First-principles data

Within r2SCAN meta-GGA, SrTi2ZrO6 (space group P4/mmm) (at 4 GPa) (remark: doubtful) is found to have a total magnetic moment per atom of 0.00 μ_B/atom.

Within GGA-PBE, TaVS5 (space group Pm) is found to have a mass per unit volume of 4.189 g cm⁻³, a mean nearest-neighbour distance of 2.326 angstrom, an a-axis length of 4.633 angstrom, a lattice parameter b of 4.435 angstrom, a lattice parameter c of 7.609 angstrom and an angle between the a and c axes of the conventional cell of 96.00 degrees.

HfWO5 (space group Pmma) was studied in PET-MAD-S 1.6 (machine-learned potential), where its Voigt–Reuss–Hill shear modulus equals 87.81 GPa, its VRH Young's modulus equals 229.7 GPa, its VRH Poisson's ratio equals 0.308, its longitudinal acoustic velocity (polycrystalline average) equals 6.155 km/s, its transverse wave speed c_T in a polycrystalline solid equals 3.241 km/s and its Debye temperature from elastic constants equals 464.3 K.

Sc2GaAlO6 (space group P-6m2) was studied in GGA-PBEsol, where its second-order elastic constant C13 equals 139.2 GPa, its second-order elastic constant C33 equals 293.2 GPa, its second-order elastic constant C44 equals 115.3 GPa, its VRH Poisson's ratio equals 0.298, its longitudinal acoustic velocity (polycrystalline average) equals 8.547 km/s and its transverse wave speed c_T in a polycrystalline solid equals 4.584 km/s.

Measurements on TiO2 (P42/mnm) at ambient pressure find a volume of 10.38 Å³/atom (diffraction). TiO2 (space group P42/nmc) (at 8 GPa) was studied in PET-MAD-S 1.6 (machine-learned potential), where its volume per atom equals 9.4 Å^3/atom.

Within revPBE, α-Sr2VO4 is found to have a total magnetic moment per atom of 0.12 μ_B/atom.

When FeTe2 (Pnnm) is measured, the volume is 21.44 Å³/atom (diffraction). Within DFT-LDA, orthorhombic FeTe2 is found to have a volume per atom of 20.5 Å^3/atom.

InAl5As6 (space group P3m1) was studied in PBE0, where its calculated energy band gap equals 2.32 eV.

Within DFT-LDA, sulvanite Cu3NbS4 (on the lattice of Cu3VS4) is found to have a calculated minimum direct band gap of 2.044 eV.

NaGaSSe (space group P3m1) was studied in PBE+D3(BJ), where its volume per atom equals 25.4 Å^3/atom.

Zr3TiNb2N6 (space group Pm) was studied in GGA-PBEsol, where its electronic DOS in a window of about ±0.4 eV centered on the Fermi energy equals 0.382 states/eV per atom.

K2PdC2 (space group P-3m1) was studied in GGA-PBEsol, where its volume per atom equals 23.5 Å^3/atom.

Within SevenNet-l3i5 (machine-learned potential), Cs2Pb2F3Br3 (space group Pmm2) (remark: without LO-TO splitting) is found to have a maximum zone-center phonon frequency (no LO-TO splitting) of 343 1/cm.

CuNiSe2 (space group P3m1) was studied in PET-OMat-S (machine-learned potential), where its Voigt–Reuss–Hill shear modulus equals 6.36 GPa, its VRH Young's modulus equals 18.55 GPa, its second-order elastic constant C11 equals 76.59 GPa, its second-order elastic constant C12 equals 65.78 GPa, its second-order elastic constant C13 equals 69.66 GPa and its second-order elastic constant C33 equals 106.9 GPa.

ordered In0.25Ga0.75P (space group P3m1) was studied in WC, where its directionally averaged hole effective mass (harmonic mean) equals 0.250 mₑ.

Within GGA-PBEsol, CoAu2AgSn4 (space group P2/m) is found to have an a-axis length of 5.411 angstrom, a lattice parameter b of 4.154 angstrom, a lattice parameter c of 7.348 angstrom, a mass per unit volume of 10.42 g cm⁻³, a mean nearest-neighbour distance of 2.651 angstrom and an angle between the a and c axes of the conventional cell of 91.64 degrees.